{"compound": "AuCs2Cl", "space_group": "Cmcm", "system": "(001) plane strained biaxially by -1.2%", "method": "PET-OMat-S+D3(BJ) (machine-learned potential)", "volume per atom [Å³ per atom]": 40.6}
{"compound": "VN2S6", "space_group": "R3", "system": "+1.5% biaxial strain in the (0001) plane", "method": "SOGGA11", "N(E) within ~0.2 eV of EF [states/eV per atom]": 0.379}
{"compound": "Cd5SSeTe3", "space_group": "R3m", "method": "MACE-MPA-0 (machine-learned potential)", "remark": "without LO-TO splitting", "highest optical phonon frequency at Γ [cm⁻¹]": 243}
{"compound": "anti-CdCl2-type diyttrium carbide", "system": "(0001) plane strained biaxially by -1.6%", "measured": "unstrained Y2C (R-3m): band gap 0 eV (metallic, no gap)", "method": "DFT-HSE06", "calculated E_gap [eV]": 0.00}
{"compound": "Ni5Hf", "space_group": "Cmmm", "method": "DFT-r2SCAN", "calculated density [g cm⁻³]": 10.98, "mean nearest-neighbor separation [Å]": 2.490, "cell length a [Å]": 3.647, "lattice constant b [Å]": 10.71, "cell length c [Å]": 3.654, "⟨d⟩ from the Ni site to its 12 NNs [Å]": 2.556}
{"compound": "BaCa2SiO5", "space_group": "P-42m", "method": "DFT-PBEsol", "remark": "doubtful: the cell and its end members may not have kept one structure", "alloy formation enthalpy from the P-43m parent compounds Ba3SiO5 and Ca3SiO5 [meV atom⁻¹]": 63.62}
{"compound": "Cs2RbRhCl6", "space_group": "Fm-3m", "system": "+4.5% shear strain between [110] and [001]", "method": "DFT-r2SCAN", "energy relative to the unstrained structure [meV atom⁻¹]": 0.880, "shear stress τ [GPa]": 0.195}
{"compound": "lithium peroxide", "space_group": "P4_2/mnm", "system": "(001) biaxial strain, ε∥ = -3%, ε⊥ = 0", "measured": "unstrained LiO (P63/mmc): optical gap 3.0 eV (powder, 295 K, UV/Vis diffuse reflectance)", "method": "PBEsol+D3(BJ)", "remark": "doubtful: it relaxed to a cell whose proportions differ from the given one's by over 8%", "calculated lowest direct bandgap [eV]": 3.239}